Computed values

monoclinic W3CoGe2Si6 (C2/m) was studied in PBE, where its density of states within about 0.4 eV of the Fermi level equals 0.314 states/eV per atom. tetragonal Pb2SnS3 (I4/mmm) (under an applied pressure of 1 GPa) was studied in MACE-MPA-0 (machine-learned potential), where its volume equals 26.0 Å³ per atom. Within PBE, CsCoCl3 (P63/mmc) is found to have a net magnetic moment of 0.60 μB per atom. trigonal ScSnGeSbSe5 (P3m1) was studied in r2SCAN, where its mean electron effective mass equals 0.61 electron masses. Within PET-OMat-S (machine-learned potential), trigonal InGa2BN4 (P3m1) is found to have a volume of 11.3 Å³ per atom. tetragonal Sr2AgInO4 (P4/mmm) was studied in PBE, where its lattice constant a equals 4.098 Å, its lattice constant c equals 8.620 Å, its density equals 5.298 g/cm³ and its mean distance to the nearest neighbour equals 2.212 Å. Within GW (G0W0 from PBE), rhombohedral lead titanate (R3m) (lattice fixed to that of BaTiO3) is found to have a theoretical smallest direct gap of 4.336 eV. Within PBE0, trigonal ordered W0.75Mo0.25STe (P3m1) (-2% (0001) biaxial strain) is found to have a theoretical band gap of 0.89 eV. monoclinic ordered Sn0.5Ge0.5S0.25Se0.75 (Pm) (+5.4% shear, axes [010] and [001]) was studied in LDA (remark: doubtful), where its mean electron effective mass equals 0.22 electron masses. tetragonal Ba3RhVO7 (I4mm) was studied in optB88-vdW, where its density of states within about 0.4 eV of the Fermi level equals 0.322 states/eV per atom and its largest spin moment on one atom equals 0.000 μB. tetragonal HfZr2SiO8 (I-4) was studied in PBEsol, where its formation energy equals -3.40 eV per atom. Experimentally, unstrained Sb8Te9 (R-3m) has a volume of 31.85 Å³/atom (293 K, diffraction). rhombohedral Sb8Te9 (R-3m) (+2% uniaxial strain parallel to [11-20]) was studied in PET-MAD-S 1.6+D3(BJ) (machine-learned potential), where its volume equals 32.5 Å³ per atom. As measured, unstrained Ag (2H, P63/mmc) has c = 4.8 Å. Within r2SCAN, 2H-silver (-0.75% (11-20) biaxial strain) (remark: doubtful: the k-mesh, or the interpolation on it, may be too coarse) is found to have a lattice constant c of 4.701 Å, a mean distance to the nearest neighbour of 2.888 Å, a shortest distance from Ag to its first shell of neighbours of 2.888 Å and a longest distance from Ag to its first shell of neighbours of 2.933 Å. Within B3LYP, trigonal AgInBr2 (P-3m1) is found to have a theoretical band gap of 2.74 eV. Within PBE, tetragonal TaVCN (P4/mmm) is found to have a formation energy of -0.72 eV per atom. hexagonal zinc germanium nitride (P-6m2) (under an applied pressure of 8 GPa) was studied in r2SCAN+D3(BJ), where its density of states within about 0.2 eV of the Fermi level equals 0.286 states/eV per atom.